{"compound": "ordered In1.75Ga0.25O3", "space_group": "C2/c, no. 15", "system": "(001) face, terminated by In over In2O6, from the bulk band edges", "method": "hybrid DFT (HSE06)", "ionization energy [eV]": 6.79}
{"compound": "SrSi(AsO4)2", "space_group": "C2/m, no. 12", "system": "(001) face, terminated by half a layer of Sr over O, from the bulk band edges", "method": "hybrid DFT (HSE06)", "ionization energy [eV]": 5.70}
{"compound": "Cu2CdGeSe2S2", "space_group": "Fmm2, no. 42", "system": "(010) face, terminated by half a layer of Cu over Se, from the bulk band edges", "method": "DFT (r2SCAN)", "ionization energy [eV]": 5.35}
{"compound": "Cu2ZnO4", "space_group": "Fd-3m", "system": "(111) surface, ending in Cu over Zn, from the bulk band edges", "method": "DFT (r2SCAN)", "ionization energy [eV]": 4.14}
{"compound": "Ba2SnF8", "space_group": "C2/m, no. 12", "system": "(110) face, terminated by F over Ba, from the bulk band edges", "method": "hybrid DFT (HSE06)", "ionization energy [eV]": 8.44}
{"compound": "YAlGeO5", "space_group": "Pbam, no. 55", "system": "(201) face, terminated by O over O, from the bulk band edges", "method": "DFT (r2SCAN)", "ionization energy [eV]": 7.03}
{"compound": "HfGe2O6", "space_group": "C2/c", "system": "(110) surface, ending in GeO2 over O, from the bulk band edges", "method": "DFT (r2SCAN)", "ionization energy [eV]": 8.28}
{"compound": "SrCaSn", "space_group": "Pnma, no. 62", "system": "(100) face, terminated by Sr over Ca, from the bulk band edges", "method": "DFT (r2SCAN)", "ionization energy [eV]": 2.31}
{"compound": "Ba2OTe", "space_group": "P4/nmm, no. 129", "system": "(101) face, terminated by Te over Ba, from the bulk band edges", "method": "hybrid DFT (HSE06)", "ionization energy [eV]": 5.17}
{"compound": "RuSbS", "space_group": "P21/c", "system": "(010) surface, ending in SbS over Ru, from the bulk band edges", "method": "hybrid DFT (HSE06)", "ionization energy [eV]": 5.47}
{"compound": "Gd2(C3H2O6)3·6H2O", "space_group": "R32, no. 155", "system": "(0001) face, terminated by 3 H over 3 H, 3 O and Gd, from the bulk band edges", "method": "r2SCAN+rVV10", "ionization energy [eV]": 6.31}
{"compound": "orthorhombic perovskite strontium stannate", "space_group": "Pnma, no. 62", "system": "(001) face, terminated by 2 O over O, from the bulk band edges", "method": "DFT (r2SCAN)", "ionization energy [eV]": 6.65, "experimental value": "SrSnO3 (Pnma): ionisation energy = 7.923 eV (film, 11 nm, in situ UPS)"}